{"compound": "Cd4Zn2SSe5", "space_group": "P3m1", "system": "-1.5% biaxial strain in the (0001) plane", "method": "r²SCAN", "theoretical band gap [eV]": 1.11}
{"compound": "Hf2Ti2CN3", "space_group": "R3m", "method": "LDA", "theoretical band gap [eV]": 0.00}
{"compound": "In4Se3S", "space_group": "P3m1", "method": "LDA", "theoretical band gap [eV]": 0.28}
{"compound": "ZrO2", "space_group": "P42/nmc", "method": "PBE", "theoretical band gap [eV]": 4.04, "expt.": "band gap = 5.8 eV (tetragonal)"}
{"compound": "tetragonal PbTiO3", "space_group": "P4mm", "system": "+0.75% uniaxial strain along [110]", "method": "PBE", "theoretical band gap [eV]": 1.98}
{"compound": "Ru2CoPdSi8", "space_group": "P2/m", "method": "LDA", "theoretical band gap [eV]": 0.00}
{"compound": "AuCuIn4", "space_group": "I422", "method": "PBE", "theoretical band gap [eV]": 0.00}
{"compound": "rock-salt SnTe", "space_group": "Fm-3m", "system": "-3% biaxial strain in the (001) plane", "method": "PBEsol", "theoretical band gap [eV]": 0.00, "expt.": "unstrained SnTe (NaCl type, Fm-3m): band gap = 0.18 eV (at L)"}
{"compound": "α-Al2O3", "space_group": "R-3c", "method": "HSE06+D3(BJ)", "theoretical band gap [eV]": 7.99, "expt.": "band gap = 8.86 eV (sapphire, perpendicular orientation)"}
{"compound": "VSTe", "system": "free-standing 2D crystal", "method": "RPBE", "theoretical band gap [eV]": 0.00}
{"compound": "ordered Na0.75Li0.25S", "space_group": "P3m1", "system": "+1% biaxial strain in the (0001) plane", "method": "LDA", "theoretical band gap [eV]": 1.17}
{"compound": "fluorite-type LuH2", "space_group": "Fm-3m", "method": "r2SCAN+D3(BJ)", "theoretical band gap [eV]": 0.00, "expt.": "band gap = 0 eV (cubic fluorite, metallic, no gap)"}